Simulation summary

When shandite Sn2Ni3S2 (+3% biaxial strain in the (11-20) plane, other dimensions held) is calculated with vdW-DF2, the electronic DOS in a window of about ±0.2 eV centered on the Fermi energy is 0.442 states/eV per atom, the strain energy is 10.81 meV atom⁻¹ and the mean in-plane stress (negative in compression) is 2.713 GPa.
We ran DFT-PBE on W2Ni3Si [P63/mmc] (-1% uniaxial strain along [0001]) and found that its average lateral strain is 0.273 %.
When NiV3P2 [Pm] is calculated with DFT-PBE, the cell parameter a is 6.164 Å, the b-axis lattice constant is 3.322 Å, the c-axis lattice parameter is 10.72 Å and the cell angle beta (conventional cell) is 90.20 deg.
We ran DFT-PBEsol on Ba2BiTaO6 [R-3] (+2% biaxial strain in the (0001) plane, other dimensions held) and found that its average nearest-neighbor distance is 2.202 Å, its shortest Ba–neighbor distance in the first coordination shell is 2.779 Å and its d_max from Ba to its first coordination shell is 3.139 Å.
When B2 NiMn [Pm-3m] is calculated with DFT-PBEsol, the average volume per atom is 11.5 A^3/atom. When NiMn (Pm-3m) is measured, the volume is 13.23 Å³/atom (diffraction).
When LiSbTi2S6 [R3] (+1.5% uniaxial strain along [0001]) is calculated with DFT-PBE, the average lateral strain is -0.438 %.
We ran DFT-r2SCAN on TaNbRu2 [P4mm] (+1.5% biaxial strain in the (110) plane) and found that its electronic DOS in a window of about ±0.4 eV centered on the Fermi energy is 0.745 states/eV per atom and its mean in-plane stress (negative in compression) is 4.580 GPa.
When RuSr2O2S2 [Imm2] is calculated with SevenNet-l3i5 (machine-learned potential), the heat of formation is -1.51 eV atom⁻¹.